Simulation summary

[HSE06@PBE] double perovskite WCaBa2O6 (space group Fm-3m): calculated electronic band gap = 4.61 eV; vs expt.: WCaBa2O6 (I4/m): optical gap = 3.6 eV (at room temperature, from the onset of optical absorption)
[HSE06] Janus SnSSe (space group P3m1), +1% biaxial strain in the (0001) plane: calculated electronic band gap = 1.29 eV; vs expt.: SnSSe (alloy, P-3m1): band gap = 1.59 eV (nanostructure, diffuse reflectance)
[PBE+D3(BJ)+SOC] B1 CsI, (001) plane strained biaxially by -1.5%: calculated electronic band gap = 3.76 eV; vs expt.: unstrained CsI (Pm-3m): band gap = 6.2 eV
[r2SCAN] Zn3Hg5S7Se (space group P3m1), (11-20) plane strained biaxially by -1.5%: calculated electronic band gap = 0.00 eV
[HSE06@PBE] Al4SbAs3 (space group Pmm2): calculated electronic band gap = 1.42 eV
[PBE] Ta2O5 (space group I4/mmm): calculated electronic band gap = 1.68 eV; vs expt.: Ta2O5 (phase not stated): band gap = 4.0 eV
[GLLB-SC] perovskite ZrBaS3, (010) plane strained biaxially by -1.5%: calculated electronic band gap = 2.12 eV; vs expt.: unstrained ZrBaS3 (perovskite, Pnma): band gap = 1.73 eV (direct, UV-Vis and photoluminescence)
[vdW-DF2] ReScCaSrO6 (space group F-43m): calculated electronic band gap = 0.00 eV
[PBE0] MoW3Se7Te (space group Cm), [001], [010] shear strain component = +1.12% (remark: doubtful: the k-points may have missed a band edge, or a crossing of bands): calculated electronic band gap = 2.02 eV
[GW (G0W0@PBEsol)] ZrS2 (space group P-3m1), (0001) plane strained biaxially by -0.5%: calculated electronic band gap = 1.41 eV; vs expt.: unstrained ZrS2 (C6, P-3m1): band gap = 1.68 eV (indirect)
[LDA] Mg5S4Se (space group I4/mmm): calculated electronic band gap = 2.44 eV
[HSE06@PBE] Si9Ge3N16 (space group P1): calculated electronic band gap = 5.26 eV
[GLLB-SC] Zn2HgCdS4 (space group P3m1), (0001) in-plane biaxial strain of +2%, no out-of-plane cell relaxation: calculated electronic band gap = 1.66 eV
[HSE06@PBE] Bi5SbSe2Te7 (space group P3m1), (0001) plane strained biaxially by +0.5%: calculated electronic band gap = 0.33 eV
[PBEsol] ScGa3O6 (space group Cm), (001) plane strained biaxially by -3.6%: calculated electronic band gap = 3.00 eV
[HSE06@PBE] Zn3MgO4 (space group Cm), [001] axis strained uniaxially by +1%: calculated electronic band gap = 3.11 eV; vs expt.: Mg0.25Zn0.75O (alloy, wurtzite, P63mc): band gap = 3.8 eV (film, 300 K, optical absorption)
[LDA] B2 PtSc (space group Pm-3m): calculated electronic band gap = 0.00 eV; vs expt.: band gap = 0 eV (CsCl type, a metal, no gap)
[HSE06@PBE] Al2SeS, 2D sheet: calculated electronic band gap = 2.82 eV
[r2SCAN] Ac3Ge (space group P6_3/mmc), in the Ac3Si lattice: calculated electronic band gap = 0.00 eV
[r2SCAN] Mo5HfCN5 (space group P3m1), (11-20) plane strained biaxially by -3%: calculated electronic band gap = 0.00 eV
[r2SCAN] Sn3Cu7Ag2 (space group P3m1): calculated electronic band gap = 0.00 eV
[HSE06] matlockite (PbFCl), (001) plane strained biaxially by -2.25%: calculated electronic band gap = 4.46 eV; vs expt.: unstrained PbFCl (P4/nmm): optical gap = 4.59 eV (single crystal, transmission edge)
[HSE06] AlIn2As3 (space group I-4m2): calculated electronic band gap = 0.83 eV
[r²SCANh] ScGe2SbTe5 (space group P3m1), +3% shear strain between [1-100] and [0001]: calculated electronic band gap = 0.71 eV